DFT results

Formula  Symmetry  Theory  Volume per atom [Å3/atom]  measured
tetragonal Rh2CuO4  -  DFT (r2SCAN)  10.9  volume = 10.76 Å³/atom (295 K, diffraction)
Pt2PdBa  No. 12  DFT (r2SCAN)  21.6  -
Nb3Lu6C8  No. 1  DFT (r2SCAN)  14.3  -
Be4HgTe5  No. 5  DFT (r2SCAN)  24.8  -
LiCu3HfTe4  P-43m  DFT (r2SCAN)  26.0  -
Ga3AsS3  Pmn21  DFT (r2SCAN)  22.6  -
Yb3SiO  No. 62  r²SCAN+rVV10  19.7  volume = 21.21 Å³/atom (diffraction)
TaS2  No. 40  r²SCAN+rVV10  20.4  TaS2 (Fmm2): volume = 35.06 Å³/atom (diffraction)
Na3TaSe4  I-43m  r²SCAN+rVV10  25.3  -
PtCa2Si3  No. 69  DFT (r2SCAN)  20.8  -
Ba4Fe3Cr(SO4)8  P1  r²SCAN+U  14.0  -
CoNbGe  No. 216  DFT (PBEsol)  15.0  -